Computed values

Ba2N2Br [C2/c] | r²SCAN | volume: 25.0 Å³/atom
Zr8FeNiCo2 [P422] | HSE06 | volume: 18.4 Å³/atom
zirconium monoarsenide [No. 186] | SevenNet-0 (machine-learned potential) (remark: doubtful: it relaxed to a cell whose proportions differ from the given one's by over 8%) | volume: 26.0 Å³/atom; vs lab value: ZrAs (P63/mmc): volume = 20.16 Å³/atom (diffraction)
nickel(II) oxide [No. 166] | r²SCAN | volume: 9.0 Å³/atom; vs lab value: NiO (Fm-3m): volume = 9.11 Å³/atom (diffraction)
Rh2AgSn [No. 225] | LDA | volume: 15.2 Å³/atom
Ti3NbMoAl3 [No. 99] | SevenNet-l3i5 (machine-learned potential) (remark: doubtful: it relaxed to a cell whose proportions differ from the given one's by over 8%) | volume: 16.4 Å³/atom
Ca2CdI2Br4 [No. 12] | SevenNet-l3i5+D3(BJ) (machine-learned potential) | volume: 33.6 Å³/atom
BaLaTe2 [No. 12] | r²SCAN | volume: 38.4 Å³/atom
SiGe [Cm], at 3 GPa | SevenNet-0 (machine-learned potential) | volume: 21.1 Å³/atom
Hf2GaSb3 [P-4m2], at 6 GPa | TPSS | volume: 20.8 Å³/atom
Nb8Ag3Pd [No. 12] | r²SCAN | volume: 17.4 Å³/atom
Pb4SSeTe2 [No. 156] | HSE03 | volume: 39.1 Å³/atom
Be2Zn2SeS3 [No. 5] | r²SCAN | volume: 17.5 Å³/atom
HfNb3Se6 [No. 148] | MACE-MPA-0 (machine-learned potential) | volume: 24.5 Å³/atom
V2TiSiC4 [No. 156] | r²SCAN | volume: 11.5 Å³/atom
ScRhPt2 [No. 123], +2% uniaxial strain along [100] | HISS | volume: 15.3 Å³/atom
RbNaMg2P2 [No. 99] | LDA | volume: 23.6 Å³/atom
Pb3SnSe3Te [R3m], -3% biaxial strain in the (0001) plane | r2SCAN+rVV10 | volume: 28.8 Å³/atom
AlZr4InC2 [P-6m2] | HSE06 | volume: 17.7 Å³/atom
Ba2AlSbO6 [No. 225] | HSE06 | volume: 12.6 Å³/atom
Sr2MnZnO2S2 [Cm] | PET-OMat-S (machine-learned potential) | volume: 20.3 Å³/atom
Nb2VMn3Al6 [No. 44] | PBEsol | volume: 13.5 Å³/atom
In2Bi2Se5 [No. 164], -4.5% biaxial strain in the (0001) plane | BEEF-vdW | volume: 28.5 Å³/atom
L12 ZrRh3, +2.4% biaxial strain in the (111) plane | r²SCAN | volume: 15.7 Å³/atom; vs lab value: unstrained ZrRh3 (Pm-3m): volume = 15.06 Å³/atom (diffraction)
HgB2C8As8 [No. 164] | r2SCAN+D3(BJ) | volume: 26.0 Å³/atom
AgMnO2 [C2/m] | MACE-MPA-0 (machine-learned potential) (remark: not the ground state) | volume: 13.4 Å³/atom
NbV3O10 [No. 6] | r2SCAN+D3(BJ) | volume: 12.6 Å³/atom
PbSi3C3Sn [Pm], +2% biaxial strain in the (001) plane | r2SCAN+rVV10 | volume: 16.2 Å³/atom
MgZnTe2 [No. 115], 2 + 2 superlattice | PBEsol | volume: 30.5 Å³/atom
Y3AlN4 [No. 160] | r²SCAN | volume: 16.3 Å³/atom
GeSb2S4 [R-3m], -1% biaxial strain in the (0001) plane | rVV10 | volume: 23.7 Å³/atom
NbWO4 [P-421m] | PBEsol | volume: 11.4 Å³/atom